Q: What does PBE give for ordered In<sub>0.75</sub>Al<sub>0.25</sub>Sb (Amm2)?
A: The formation enthalpy is -0.12 eV/atom.

Q: What does PBEsol give for the molybdenum tungsten oxide MoWO<sub>5</sub> (I4mm)?
A: The formation enthalpy is -1.92 eV/atom.

Q: What does PBEsol+D3 give for CuAu-ordered Al<sub>0.5</sub>Ga<sub>0.5</sub>As (P-4m2) (remark: doubtful: it includes the strain energy of another functional's geometry)?
A: The formation enthalpy is -0.39 eV/atom.

Task: estimate the PET-OMat-S (machine-learned potential) result for Na<sub>3</sub>SbTe<sub>4</sub> (Pm-3m).
Answer: formation enthalpy -0.22 eV/atom

Q: What does PBE give for the yttrium scandium nitride YSc<sub>2</sub>N<sub>3</sub> (Cmcm)?
A: The formation enthalpy is -1.70 eV/atom.

Q: What does MACE-MPA-0 (machine-learned potential) give for ordered In<sub>0.5</sub>Ga<sub>0.375</sub>Al<sub>0.125</sub>N (P3m1)?
A: The formation enthalpy is -0.28 eV/atom.

Task: estimate the PET-OMAD-S (machine-learned potential) result for HfSi3C2Ge2 (P3m1).
Answer: formation enthalpy 0.04 eV/atom

Task: estimate the PBE result for scandium tantalate (ScTaO<sub>4</sub>) (I-4m2).
Answer: formation enthalpy -3.18 eV/atom

Task: estimate the PBE+U result for BaSrCo2F8 (P21/m).
Answer: formation enthalpy -3.27 eV/atom

Task: estimate the revTPSS result for Ta3NbGe4 (Pmmm) (remark: doubtful: it includes the strain energy of another functional's geometry).
Answer: formation enthalpy 0.00 eV/atom

Task: estimate the SevenNet-l3i5+D3(BJ) (machine-learned potential) result for calcium fluoride (CaF<sub>2</sub>) (P4/mmm).
Answer: formation enthalpy -3.81 eV/atom
In experiments on CaF2 (fluorite, Fm-3m), the formation enthalpy is -1228 kJ/mol (298.15 K).

Q: What does PBEsol give for MnP-type iron monophosphide?
A: The formation enthalpy is -0.76 eV/atom.
As measured, FeP (Pnma) has a formation enthalpy of -30 kcal/mol (298 K).

Task: estimate the MACE-MPA-0+D3(BJ) (machine-learned potential) result for the tin lanthanum tantalum oxide Sn<sub>2</sub>LaTaO<sub>6</sub> (R-3).
Answer: formation enthalpy -2.51 eV/atom

Task: estimate the PBE+U result for the potassium manganese zinc fluoride K<sub>2</sub>MnZnF<sub>6</sub> (P4/mmm).
Answer: formation enthalpy -2.93 eV/atom

Q: What does r2SCAN give for copper antimony disulfide (CuSbS<sub>2</sub>) (C2/c) (remark: doubtful: it includes the strain energy of another functional's geometry)?
A: The formation enthalpy is -0.30 eV/atom.
Experiment gives CuSbS2 (Pnma) a formation enthalpy of -126.9 kJ/mol (powder, 298 K, EMF with a Cu+ solid electrolyte).

Q: What does PBE give for Ta<sub>4</sub>NiAl<sub>11</sub> intermetallic (C222) (remark: doubtful: it includes the strain energy of another functional's geometry)?
A: The formation enthalpy is -0.28 eV/atom.

Q: What does AM05 give for ordered CuTe<sub>0.5</sub>Se<sub>0.5</sub> (P-6m2)?
A: The formation enthalpy is 0.06 eV/atom.

Q: What does PBE give for the hafnium tantalum silicide HfTaSi<sub>2</sub> (Pmmm) (remark: doubtful: it includes the strain energy of another functional's geometry)?
A: The formation enthalpy is -0.34 eV/atom.

Task: estimate the LDA result for orthorhombic palladium monosilicide.
Answer: formation enthalpy -0.63 eV/atom
Experiment gives it a formation enthalpy of -54 kJ/mol.

Task: estimate the PBEsol result for the cobalt ruthenium silicide CoRuSi<sub>2</sub> (P4/mmm).
Answer: formation enthalpy -0.58 eV/atom

Q: What does LDA give for the rhenium phosphide Re<sub>3</sub>P (I-42m) (remark: doubtful: it includes the strain energy of another functional's geometry)?
A: The formation enthalpy is -0.08 eV/atom.

Task: estimate the PBE+D3(BJ) result for TaGaS2Se2 (P2/m).
Answer: formation enthalpy -0.68 eV/atom

Q: What does PBE give for Ta<sub>6</sub>PtPd intermetallic (P4/mmm)?
A: The formation enthalpy is -0.19 eV/atom.

Q: What does PBE give for NaCuPdH4 (I-4m2)?
A: The formation enthalpy is 0.05 eV/atom.